LDA predicts that MoSTe in P3m1, #156 (lattice fixed to that of TiSTe) (remark: doubtful) has an electronic density of states near the Fermi level (within about 0.2 eV) of 0.346 states/eV per atom.

As measured, TiCo2Al (Fm-3m) has an ordered moment of 0.35 μB (for Co). r²SCAN-L predicts that Heusler TiCo2Al in Fm-3m, #225 has an electronic density of states near the Fermi level (within about 0.2 eV) of 0.344 states/eV per atom, a Fermi velocity averaged over the Fermi surface of 3.551 10⁵ m/s, a spin polarization near the Fermi level of 99.84 % and a largest on-site spin moment of 0.661 μB.

WC predicts that IrPd2 in I4/mmm, #139 (at 4 GPa) has an electronic density of states near the Fermi level (within about 0.2 eV) of 1.757 states/eV per atom and a Fermi velocity averaged over the Fermi surface of 3.240 10⁵ m/s.

BEEF-vdW gives Ta3Zr2CN4 in P3m1, #156 an electronic density of states near the Fermi level (within about 0.2 eV) of 0.553 states/eV per atom.

TPSS gives A15 Ta3Au in Pm-3n (+2.4% uniaxial strain along [110]) an electronic density of states near the Fermi level (within about 0.2 eV) of 1.449 states/eV per atom.

LDA gives InZr4TiN4 in Cm, #8 an electronic density of states near the Fermi level (within about 0.2 eV) of 0.449 states/eV per atom.

r²SCAN+rVV10 gives GeBiS in C2/m an electronic density of states near the Fermi level (within about 0.2 eV) of 0.147 states/eV per atom.

vdW-DF predicts that ZrPt6Ag in P4/mmm, #123 has an electronic density of states near the Fermi level (within about 0.2 eV) of 0.861 states/eV per atom.

r²SCAN gives Sc3CoCu2Al3 in P-62m an electronic density of states near the Fermi level (within about 0.2 eV) of 0.855 states/eV per atom.

r²SCAN predicts that ordered NiSi0.25Ge0.75 in Pm, #6 (-1.5% equibiaxial strain in (010)) has an electronic density of states near the Fermi level (within about 0.2 eV) of 0.257 states/eV per atom and a mean in-plane stress (negative in compression) of -2.869 GPa.

HSE gives CuCdGe2As4 in I-4 (-2.4% biaxial strain in the (001) plane) (remark: doubtful: the average over energy may be far from the value at the Fermi level itself, and can even change the other way) an electronic density of states near the Fermi level (within about 0.2 eV) of 0.349 states/eV per atom.

optPBE-vdW predicts that Mo3GeSi5 in I4mm, #107 (+2% equibiaxial strain in (110)) has an electronic density of states near the Fermi level (within about 0.2 eV) of 0.129 states/eV per atom, an energy relative to the unstrained structure of 15.26 meV per atom and a mean in-plane stress (negative in compression) of 8.303 GPa.

AM05 gives NaCu2AsSe4 in P-42m, #111 (lattice fixed to that of AgCu2AsSe4) an electronic density of states near the Fermi level (within about 0.2 eV) of 0.357 states/eV per atom.

HSE gives Y4AlS3 in I4/mmm, #139 an electronic density of states near the Fermi level (within about 0.2 eV) of 0.219 states/eV per atom, a G_Hill of 52.15 GPa, a Hill Young's modulus E_H of 128.4 GPa, an elastic stiffness constant C11 of 193.0 GPa, an elastic stiffness constant C12 of 24.08 GPa and an elastic stiffness constant C13 of 22.34 GPa.

r²SCAN-L predicts that MoTlBr6 in Fm-3m, #225 has an electronic density of states near the Fermi level (within about 0.2 eV) of 0.952 states/eV per atom, a spin polarization near the Fermi level of 100 % and a largest on-site spin moment of 0.967 μB.

LDA gives NbVI6 in P-31m, #162 (+0.75% uniaxial deformation along [11-20]) an electronic density of states near the Fermi level (within about 0.2 eV) of 0.786 states/eV per atom, a spin polarization near the Fermi level of 69.87 % and a largest on-site spin moment of 2.263 μB.

r²SCAN gives Pt5LiAg2 in I4/mmm, #139 (-1.5% equibiaxial strain in (001)) an electronic density of states near the Fermi level (within about 0.2 eV) of 0.582 states/eV per atom, an energy relative to the unstrained structure of 5.877 meV per atom and a mean in-plane stress (negative in compression) of -4.139 GPa.

GGA-PBEsol predicts that LaAl2Si2 in P-3m1, #164 has an electronic density of states near the Fermi level (within about 0.2 eV) of 0.393 states/eV per atom, a G_Hill of 40.20 GPa, a Hill Young's modulus E_H of 103.0 GPa, an elastic stiffness constant C11 of 126.6 GPa, an elastic stiffness constant C12 of 43.79 GPa and an elastic stiffness constant C13 of 58.28 GPa.

r²SCAN predicts that NbV4Rh5 in P4/mmm, #123 (+1.2% uniaxial deformation along [100]) has an electronic density of states near the Fermi level (within about 0.2 eV) of 1.052 states/eV per atom, an energy relative to the unstrained structure of 2.029 meV per atom and a σ_uniaxial (tensile > 0) of 3.661 GPa.

LDA predicts that rock salt indium monoselenide in Fm-3m, #225 has an electronic density of states near the Fermi level (within about 0.2 eV) of 0.470 states/eV per atom and a Fermi velocity averaged over the Fermi surface of 9.005 10⁵ m/s.

r²SCAN+D3(BJ) gives IrS2 (iridium disulfide) in R-3m, #166 (remark: doubtful: the average over energy may be far from the value at the Fermi level itself, and can even change the other way) an electronic density of states near the Fermi level (within about 0.2 eV) of 0.862 states/eV per atom.

GAM predicts that Ti6IrCo in I4/mmm, #139 (+6.75% [110]/[001] shear strain) has an electronic density of states near the Fermi level (within about 0.2 eV) of 1.182 states/eV per atom, a spin polarization near the Fermi level of -1.35 % and a largest on-site spin moment of 1.143 μB.

r²SCAN predicts that VAu2 in P6/mmm, #191 (remark: not the ground state; doubtful) has an electronic density of states near the Fermi level (within about 0.2 eV) of 0.597 states/eV per atom, a Fermi velocity averaged over the Fermi surface of 3.446 10⁵ m/s, a G_Hill of 46.12 GPa, a Hill Young's modulus E_H of 127.8 GPa, an elastic stiffness constant C11 of 276.0 GPa and an elastic stiffness constant C12 of 201.6 GPa.

GGA-PBEsol gives FeNi5 in P4/mmm, #123 (+2% equibiaxial strain in (001)) an electronic density of states near the Fermi level (within about 0.2 eV) of 1.289 states/eV per atom, a spin polarization near the Fermi level of -72.56 %, a largest on-site spin moment of 2.633 μB, an energy relative to the unstrained structure of 7.036 meV per atom and a mean in-plane stress (negative in compression) of 5.145 GPa.